lead diselenide (space group I4/mcm), at 1 GPa by LDA (remark: without LO-TO splitting) → highest zone-center phonon frequency 262 cm⁻¹
Ti2TaSiC4 (space group P3m1), -0.8% uniaxial strain along [0001] by PBEsol (remark: without LO-TO splitting) → highest zone-center phonon frequency 755 cm⁻¹
LaH2Br (space group R-3m), at 6 GPa by PET-MAD-S 1.6+D3(BJ) (machine-learned potential) (remark: without LO-TO splitting) → highest zone-center phonon frequency 1205 cm⁻¹
BiSnCu (space group F-43m), at 3 GPa by GAM (remark: without LO-TO splitting) → highest zone-center phonon frequency 129 cm⁻¹
ZrCu4ZnAl2 (space group P4/mmm) by HSE06 (remark: without LO-TO splitting) → highest zone-center phonon frequency 304 cm⁻¹
ZnAg4 (space group Immm) by LDA (remark: without LO-TO splitting) → highest zone-center phonon frequency 193 cm⁻¹
TcRbF6 (space group Fm-3m), +3% biaxial strain in the (110) plane, other dimensions held by WC (remark: without LO-TO splitting) → highest zone-center phonon frequency 649 cm⁻¹
AlCdSiN3 (space group P21), +1.5% biaxial strain in the (100) plane by SevenNet-0 (machine-learned potential) (remark: without LO-TO splitting) → highest zone-center phonon frequency 833 cm⁻¹
AlTlZnSeTe3 (space group P1) by HSE06 (remark: without LO-TO splitting) → highest zone-center phonon frequency 337 cm⁻¹
CuPt4 (space group I4/mmm) by MACE-MPA-0 (machine-learned potential) (remark: without LO-TO splitting) → highest zone-center phonon frequency 204 cm⁻¹
Zn2La2AsSbO2 (space group P4mm), +1.6% biaxial strain in the (001) plane by HSE06 (remark: without LO-TO splitting) → highest zone-center phonon frequency 400 cm⁻¹
In4NSb3 (space group Pmm2) by r2SCAN (remark: without LO-TO splitting) → highest zone-center phonon frequency 474 cm⁻¹
Al2In2Sc3N7 (space group R-3m), -2% biaxial strain in the (0001) plane by PET-OMat-S (machine-learned potential) (remark: without LO-TO splitting) → highest zone-center phonon frequency 681 cm⁻¹
BF2 (space group P21/c), at 2 GPa by r2SCAN+D3(BJ) (remark: without LO-TO splitting) → highest zone-center phonon frequency 1430 cm⁻¹
Y3Tl3ZrTe8 (space group R-3m) by r2SCAN (remark: without LO-TO splitting) → highest zone-center phonon frequency 185 cm⁻¹
ZnSn2Cd3O6 (space group C2) by PBEsol (remark: without LO-TO splitting) → highest zone-center phonon frequency 540 cm⁻¹
PbCdSn2Te4 (space group P2/m), -0.8% uniaxial strain along [001] by PBEsol (remark: without LO-TO splitting) → highest zone-center phonon frequency 118 cm⁻¹
HgZn4Se2Te3 (space group R3m) by PET-MAD-S 1.6+D3(BJ) (machine-learned potential) (remark: without LO-TO splitting) → highest zone-center phonon frequency 233 cm⁻¹
HgCd2MgTe4 (space group Amm2) by r2SCAN (remark: without LO-TO splitting) → highest zone-center phonon frequency 250 cm⁻¹
OsNbLiSi (space group F-43m) by PBEsol (remark: without LO-TO splitting) → highest zone-center phonon frequency 461 cm⁻¹
AlGaS2 (space group Pnma) by PBEsol (remark: without LO-TO splitting) → highest zone-center phonon frequency 502 cm⁻¹
RuRhPtAl3 (space group Amm2), -1.5% biaxial strain in the (001) plane by r2SCAN (remark: without LO-TO splitting) → highest zone-center phonon frequency 369 cm⁻¹
ZnAgAu2 (space group P4/mmm), at 6 GPa by HISS (remark: without LO-TO splitting) → highest zone-center phonon frequency 187 cm⁻¹
AlAuZr (space group F-43m) by LDA (remark: without LO-TO splitting) → highest zone-center phonon frequency 263 cm⁻¹
InHg2AgSe2S2 (space group Cm) by r2SCAN (remark: without LO-TO splitting) → highest zone-center phonon frequency 286 cm⁻¹
La2CSe (space group P63/mmc) by PET-OMAD-S (machine-learned potential) (remark: without LO-TO splitting) → highest zone-center phonon frequency 351 cm⁻¹
1T-palladium diselenide, +1.5% shear strain between [0001] and [1-100] by LDA (remark: without LO-TO splitting) → highest zone-center phonon frequency 233 cm⁻¹ [experiment: unstrained PdSe2 (orthorhombic puckered pentagonal layered, Pbca): highest zone-centre phonon = 271.5 cm⁻¹ (300 K, Raman)]
BeCa3N2O (space group P4/mmm) by r2SCAN (remark: without LO-TO splitting) → highest zone-center phonon frequency 1249 cm⁻¹
CuSn4 (space group Ccce), +2% uniaxial strain along [010], other dimensions held by r2SCAN (remark: without LO-TO splitting) → highest zone-center phonon frequency 143 cm⁻¹
GaIn3PSb3 (space group R3m), at 2 GPa by PBEsol (remark: without LO-TO splitting) → highest zone-center phonon frequency 309 cm⁻¹
AlScF6 (space group Fm-3m) by PBEsol (remark: without LO-TO splitting) → highest zone-center phonon frequency 670 cm⁻¹
HfThCl8 (space group I-4m2), +0.5% biaxial strain in the (110) plane by r2SCAN (remark: without LO-TO splitting) → highest zone-center phonon frequency 347 cm⁻¹